First-principles data

Task: estimate the PET-MAD-S 1.6 (machine-learned potential) result for Zr$_{2}$N$_{2}$O (No. 11).
Answer: lowest zone-center optical phonon frequency (negative if imaginary) -29.14 cm^-1

As measured, unstrained MgF2 (P42/mnm) has a volume of 10.87 Å³/atom (diffraction).
Q: What does PET-MAD-S 1.6 (machine-learned potential) give for sellaite (magnesium difluoride) (+1.5% (001) biaxial strain)?
A: The mean atomic volume is 11.0 Å³/atom.

Q: What does HSE06@PBE give for LiBaGaP2 (I-4m2) (+2% uniaxial strain along [001])?
A: The calculated electronic band gap is 1.28 eV.

Q: What does GGA-PBEsol give for Ga2AsP (P3m1)?
A: The unit-cell parameter a is 3.922 Å, the c lattice constant is 19.22 Å, the mass density is 4.772 g/cc and the mean distance to the closest neighbouring atom is 2.386 Å.